NaLiVNbS₆ (R3, #146) by MACE-MPA-0 (machine-learned potential) → elastic stiffness c44 6.78 GPa, VRH Poisson's ratio 0.270, longitudinal wave velocity of the polycrystalline aggregate 3.881 km s⁻¹, shear sound speed (polycrystalline) 2.179 km s⁻¹, Debye temperature derived from elastic moduli 258.8 K
K₂SbNbO₆ (P4/mmm, #123) by SevenNet-0 (machine-learned potential) → elastic stiffness c44 90.73 GPa, VRH Poisson's ratio 0.224, longitudinal wave velocity of the polycrystalline aggregate 7.867 km s⁻¹, shear sound speed (polycrystalline) 4.694 km s⁻¹, Debye temperature derived from elastic moduli 653.3 K
Au (Fm-3m, #225) by r2SCAN meta-GGA → elastic stiffness c44 26.35 GPa, VRH Poisson's ratio 0.443, longitudinal wave velocity of the polycrystalline aggregate 3.115 km s⁻¹, shear sound speed (polycrystalline) 0.999 km s⁻¹, Debye temperature derived from elastic moduli 130.2 K; vs experiment: C44 = 42 GPa (fcc), Poisson's ratio = 0.42, longitudinal speed of sound = 3240 m/s, or 3.24 km/s (293 K, hard drawn), transverse speed of sound = 1.2 km/s (polycrystal, 295 K), Debye temperature = 170 K (approximate)
CaMgGe (F-43m, #216) by GGA-PBEsol → elastic stiffness c44 25.24 GPa, VRH Poisson's ratio 0.220, longitudinal wave velocity of the polycrystalline aggregate 5.321 km s⁻¹, shear sound speed (polycrystalline) 3.188 km s⁻¹, Debye temperature derived from elastic moduli 357.7 K